First-principles data

PBE predicts that rhombohedral vanadium sesquioxide (remark: doubtful) has a density of states within about 0.2 eV of the Fermi level of 0.319 states/eV per atom and a spin polarisation near the Fermi level of 41.68 %.

revPBE predicts that half-Heusler BiPtLu has a density of states within about 0.2 eV of the Fermi level of 0.086 states/eV per atom.

r²SCAN predicts that the titanium nickel silicide TiNiSi (space group P-62m, No. 189) (remark: doubtful) has a density of states within about 0.2 eV of the Fermi level of 0.305 states/eV per atom.

RPBE gives Zr$_2$CN (space group R-3m, No. 166) ((0001) in-plane biaxial strain of -0.5%) a density of states within about 0.2 eV of the Fermi level of 0.261 states/eV per atom, a mean Fermi velocity of 7.998 10⁵ m/s, an energy relative to the unstrained cell of 0.962 meV/atom and a mean in-plane stress, positive in tension of -2.510 GPa.

LDA gives intermetallic Ni$_4$AgZn$_5$ (space group P4/mmm, No. 123) (+1.5% axial strain in the [110] direction) a density of states within about 0.2 eV of the Fermi level of 0.378 states/eV per atom.

r²SCAN gives Zr$_3$WSi$_2$Ge$_2$ (space group Pm, No. 6) a density of states within about 0.2 eV of the Fermi level of 0.478 states/eV per atom.

optB86b-vdW predicts that intermetallic TiCoCuAl (space group Pmm2, No. 25) has a density of states within about 0.2 eV of the Fermi level of 0.770 states/eV per atom and a mean Fermi velocity of 3.095 10⁵ m/s.

optB88-vdW predicts that the scandium vanadium bromide ScVBr$_6$ (space group P-31m, No. 162) (+2% axial strain in the [1-100] direction) has a density of states within about 0.2 eV of the Fermi level of 0.736 states/eV per atom, a spin polarisation near the Fermi level of 100 % and a largest spin moment on one atom of 1.899 μB.

SCAN predicts that intermetallic Mn$_3$Fe$_3$GaBi (space group P-6m2, No. 187) has a density of states within about 0.2 eV of the Fermi level of 0.673 states/eV per atom, a spin polarisation near the Fermi level of -29.65 % and a largest spin moment on one atom of 2.527 μB.

r2SCAN+rVV10 predicts that the calcium tantalum tin oxide Ca$_2$TaSnO$_6$ (space group P4/mmm, No. 123) (at 2.5 gigapascals) has a density of states within about 0.2 eV of the Fermi level of 0.252 states/eV per atom.

PW91 predicts that Ni$_3$Si (trinickel silicide) (space group Pm-3m, No. 221) (same cell size and shape as Ni$_3$Ge) (remark: doubtful) has a density of states within about 0.2 eV of the Fermi level of 0.506 states/eV per atom.

PBEsol+SOC predicts that intermetallic TaWMo$_2$ (space group P2/m, No. 10) ((001) in-plane biaxial strain of +1%) has a density of states within about 0.2 eV of the Fermi level of 0.415 states/eV per atom and a mean Fermi velocity of 7.023 10⁵ m/s.

LDA predicts that L10 NiPt (space group P4/mmm) has a density of states within about 0.2 eV of the Fermi level of 1.744 states/eV per atom, a spin polarisation near the Fermi level of -39.15 % and a largest spin moment on one atom of 0.644 μB. Experiment gives Ni0.5Pt0.5 (alloy, Fm-3m) an ordered moment of 0.28 μB (for Ni, magnetic diffuse neutron scattering).

PBEsol predicts that Ni (nickel) (space group I4/mmm, No. 139) has a density of states within about 0.2 eV of the Fermi level of 1.436 states/eV per atom, a mean Fermi velocity of 3.127 10⁵ m/s, a spin polarisation near the Fermi level of -65.63 % and a largest spin moment on one atom of 0.571 μB. Experimentally, Ni (Fm-3m) has an ordered moment of 0.6 μB (for Ni, reduced to saturation at 0 K).

PBEsol predicts that MnS$_2$ (manganese disulfide) (space group Pnnm, No. 58) (+1.5% axial strain in the [100] direction) (remark: doubtful) has a density of states within about 0.2 eV of the Fermi level of 0.268 states/eV per atom.

PBE+rVV10L gives intermetallic LiInSn (space group P6$_3$/mmc, No. 194) (remark: doubtful) a density of states within about 0.2 eV of the Fermi level of 0.329 states/eV per atom.

PBEsol predicts that a 2D sheet of vanadium molybdenum selenide VMoSe$_4$ has a density of states within about 0.2 eV of the Fermi level of 0.680 states/eV per atom and a largest spin moment on one atom of 0.037 μB.

PBEsol predicts that K2CoNiF6 (space group P4/mmm) (+1% biaxial strain in the (001) plane) (remark: doubtful: the cells may be in different spin or electronic states, so their differences needn't come from the stated change) has a density of states within about 0.2 eV of the Fermi level of 0.596 states/eV per atom, a spin polarisation near the Fermi level of -99.73 %, a largest spin moment on one atom of 2.724 μB, an energy relative to the unstrained cell of -29.93 meV/atom and a mean in-plane stress, positive in tension of 0.324 GPa.

PBEsol gives CaAu5 (space group F-43m) a density of states within about 0.2 eV of the Fermi level of 0.311 states/eV per atom.

PBE gives the hafnium platinum germanide HfPtGe$_2$ (space group Pmn2$_1$, No. 31) ((001) in-plane biaxial strain of -1%) a density of states within about 0.2 eV of the Fermi level of 0.383 states/eV per atom, an energy relative to the unstrained cell of 1.954 meV/atom and a mean in-plane stress, positive in tension of -1.678 GPa.

GFN1-xTB (tight binding) gives WS3 (space group Pm-3m) a density of states within about 0.2 eV of the Fermi level of 0.405 states/eV per atom, a mean Fermi velocity of 2.755 10⁵ m/s and an energy relative to the P6/mmm structure of -2.45 meV/atom.

PBE predicts that the copper bismuth oxide CuBiO$_3$ (space group R-3c, No. 167) (remark: doubtful) has a density of states within about 0.2 eV of the Fermi level of 0.444 states/eV per atom.

PBE gives CdGeAs$_4$N$_2$ (space group P-6m2, No. 187) a density of states within about 0.2 eV of the Fermi level of 0.437 states/eV per atom.

r²SCAN gives double perovskite barium iron molybdate (space group Fm-3m, No. 225) a density of states within about 0.2 eV of the Fermi level of 0.178 states/eV per atom, a spin polarisation near the Fermi level of -100 % and a largest spin moment on one atom of 3.740 μB. Experimentally, it has an ordered moment of 4.1 μB (for Fe, give or take 0.1, at 10 K, by neutron diffraction, on a powder).